First-principles data

With GGA-PBE, we obtain for indium gallium antimonide (InGa₃Sb₄) (P3m1, No. 156) a calculated density of 5.322 g cm⁻³, an average nearest-neighbor distance ⟨dNN⟩ of 2.718 Å, a cell length a of 4.458 Å, a c of 29.41 Å and an average of the 4 shortest interatomic distances from the Sb site of 2.740 Å.
Calculations on lead hafnium oxide (PbHfO₃) (I4/m, No. 87) with GGA-PBEsol yield a calculated density of 8.615 g cm⁻³, an average nearest-neighbor distance ⟨dNN⟩ of 2.017 Å, a cell length a of 13.02 Å, a c of 3.944 Å and a minimum pair distance r_min around Pb sites of 2.222 Å.
Calculations on copper zinc oxide (CuZn₂O₃) (Cm, No. 8) with GGA-PBEsol yield a calculated density of 5.769 g cm⁻³, an average nearest-neighbor distance ⟨dNN⟩ of 1.947 Å, a cell length a of 16.62 Å, a b lattice parameter of 3.201 Å, a c of 5.561 Å and a β (conventional cell) of 109.4 deg.
With GGA-PBE, we obtain for ZrSi₃O₈ (P4̄m2, No. 115) a calculated density of 4.122 g cm⁻³, an average nearest-neighbor distance ⟨dNN⟩ of 1.789 Å, a cell length a of 3.624 Å, a c of 9.308 Å and an average of the 6 shortest interatomic distances from the Si site of 1.815 Å.
With rev-vdW-DF2, we obtain for Pb₄SSe₃ (Pmm2, No. 25) a calculated density of 7.952 g cm⁻³, an average nearest-neighbor distance ⟨dNN⟩ of 3.029 Å, a cell length a of 4.319 Å, a b lattice parameter of 12.27 Å, a c of 4.325 Å and an average of the 3 shortest interatomic distances from the Pb site of 3.038 Å.
Calculations on BaPbRu2O6 (I-42m) with GGA-PBEsol yield a calculated density of 8.597 g cm⁻³, an average nearest-neighbor distance ⟨dNN⟩ of 2.119 Å, a cell length a of 5.582 Å, a c of 7.968 Å and an average of the 8 shortest interatomic distances from the Ba site of 2.739 Å.
With GGA-PBEsol, we obtain for gallium scandium nitride (GaScN₂) (R3̄m, No. 166) a calculated density of 5.769 g cm⁻³ and an average nearest-neighbor distance ⟨dNN⟩ of 2.162 Å.
Calculations on lead hafnium hydride (PbHfH₆) (R3̄m, No. 166) with GGA-PBE yield a calculated density of 8.868 g cm⁻³, an average nearest-neighbor distance ⟨dNN⟩ of 2.043 Å, a cell length a of 3.285 Å, a c of 23.55 Å and an average of the 14 shortest interatomic distances from the Pb site of 2.981 Å.
Calculations on β-CuBr with r²SCAN yield a calculated density of 5.265 g cm⁻³, an average nearest-neighbor distance ⟨dNN⟩ of 2.440 Å, a cell length a of 3.985 Å, a c of 6.580 Å and an average of the 4 shortest interatomic distances from the Br site of 2.449 Å. As measured, CuBr (P63mc) has a = 4.06 Å (hP4). As measured, CuBr (zincblende, F-43m) has a density of 5.169 g/cm³ (single crystal, 300 K, X-ray density).
With PBE+D3(BJ), we obtain for tin molybdenum vanadium sulfide (SnMo₂VS₈) (P6̄m2, No. 187) a calculated density of 4.707 g cm⁻³, an average nearest-neighbor distance ⟨dNN⟩ of 2.435 Å, a cell length a of 3.262 Å, a c of 23.67 Å and an average of the 6 shortest interatomic distances from the Sn site of 2.515 Å.
With GGA-PBEsol, we obtain for Ca3VSe4 (Pm-3m) a calculated density of 4.342 g cm⁻³, an average nearest-neighbor distance ⟨dNN⟩ of 2.856 Å, a cell length a of 5.711 Å and an average of the 6 shortest interatomic distances from the Se site of 2.856 Å.
With GGA-PBE, we obtain for GeNi2O4 (I-42m) a calculated density of 4.578 g cm⁻³, an average nearest-neighbor distance ⟨dNN⟩ of 1.836 Å, a cell length a of 4.872 Å, a c of 7.762 Å and an average of the 4 shortest interatomic distances from the Ni site of 1.959 Å.
Calculations on yttrium gallium nitride (YGa₄N₅) (C2/m, No. 12) with r²SCAN yield a calculated density of 6.883 g cm⁻³, an average nearest-neighbor distance ⟨dNN⟩ of 2.064 Å, a cell length a of 10.20 Å, a b lattice parameter of 3.103 Å, a c of 7.636 Å and a β (conventional cell) of 119.1 deg.
Calculations on tungsten molybdenum selenide (W₂MoSe₉) (Cmmm, No. 65) with r²SCAN yield a calculated density of 5.041 g cm⁻³, an average nearest-neighbor distance ⟨dNN⟩ of 2.459 Å, a cell length a of 9.543 Å, a b lattice parameter of 16.52 Å, a c of 4.906 Å and an average of the 2 shortest interatomic distances from the Se site of 2.467 Å.
Calculations on manganese telluride (MnTe) (R3̄m, No. 166) with GGA-PBE yield a calculated density of 6.282 g cm⁻³, an average nearest-neighbor distance ⟨dNN⟩ of 2.890 Å, a cell length a of 4.078 Å, a c of 10.05 Å and an average of the 6 shortest interatomic distances from the Te site of 2.890 Å. As measured, MnTe (hexagonal, P63/mmc) has a density of 6 g/cm³ (298 K).
Calculations on the Au-Ag-Sn compound Au₃Ag₃Sn₂ (Pmm2, No. 25) with GGA-PBEsol yield a calculated density of 13.06 g cm⁻³, an average nearest-neighbor distance ⟨dNN⟩ of 2.921 Å, a cell length a of 4.793 Å, a b lattice parameter of 5.922 Å, a c of 5.161 Å and an average of the 12 shortest interatomic distances from the Au site of 2.958 Å.
With GGA-PBEsol, we obtain for InAl2As3 (P3m1) a calculated density of 4.429 g cm⁻³, an average nearest-neighbor distance ⟨dNN⟩ of 2.482 Å, a cell length a of 4.111 Å, a c of 10.08 Å and an average of the 4 shortest interatomic distances from the In site of 2.590 Å.
Calculations on NbRe3S4Se4 (P3m1) with PBE+D3(BJ) yield a calculated density of 8.357 g cm⁻³, an average nearest-neighbor distance ⟨dNN⟩ of 2.460 Å, a cell length a of 3.226 Å, a c of 24.15 Å and an average of the 6 shortest interatomic distances from the Re site of 2.485 Å.
With GGA-PBE, we obtain for SiC (P6̄m2, No. 187) a calculated density of 3.005 g cm⁻³, an average nearest-neighbor distance ⟨dNN⟩ of 1.769 Å, a cell length a of 3.084 Å, a c of 5.378 Å and an average of the 4 shortest interatomic distances from the C site of 1.837 Å. When SiC (mixed 4H and 6H, P63mc) is measured, the density is 3.21 g/cm³ (ceramic, sintered with 1.5 wt% C added, about 0.6 wt% O in powder).
Calculations on lanthanum iron oxide (LaFeO₃) (Imma, No. 74) with GGA-PBEsol yield a calculated density of 7.215 g cm⁻³, an average nearest-neighbor distance ⟨dNN⟩ of 2.029 Å, a cell length a of 5.384 Å, a b lattice parameter of 7.606 Å, a c of 5.457 Å and a minimum pair distance r_min around Fe sites of 1.928 Å. Experiment gives LaFeO3 (perovskite, Pnma) a density of 6.631 g/cm³ (from unit-cell volume).
Calculations on cubic CsPbBr₃ with GGA-PBEsol yield a calculated density of 4.744 g cm⁻³, an average nearest-neighbor distance ⟨dNN⟩ of 3.182 Å, a cell length a of 5.877 Å and an average of the 2 shortest interatomic distances from the Br site of 2.938 Å. In experiments on it, a = 5.87 Å (diffraction). In experiments on CsPbBr3 (orthorhombic, Pnma), the density is 4.86 g/cm³.
With GGA-PBE, we obtain for magnesium zinc sulfide (Mg₄ZnS₅) (C2/m, No. 12) a calculated density of 3.047 g cm⁻³, an average nearest-neighbor distance ⟨dNN⟩ of 2.587 Å, a cell length a of 12.19 Å, a b lattice parameter of 3.679 Å, a c of 9.007 Å and a β (conventional cell) of 119.4 deg.
Calculations on lanthanum lutetium aluminum oxide (La₂LuAlO₆) (P4/mmm, No. 123) with r²SCAN yield a calculated density of 7.340 g cm⁻³, an average nearest-neighbor distance ⟨dNN⟩ of 2.102 Å, a cell length a of 4.074 Å, a c of 7.849 Å and an average of the 6 shortest interatomic distances from the Lu site of 2.074 Å.
Calculations on vacancy-ordered double perovskite Cs₂SnCl₆ ((001) in-plane biaxial strain of -0.75%) with r²SCAN yield a calculated density of 3.497 g cm⁻³, an average nearest-neighbor distance ⟨dNN⟩ of 2.724 Å, a shortest bond length from Cl to its first coordination sphere of 2.452 Å, a maximum distance from Cl to its first-shell neighbors of 2.457 Å and an out-of-plane strain normal to (001) of 0.713 %.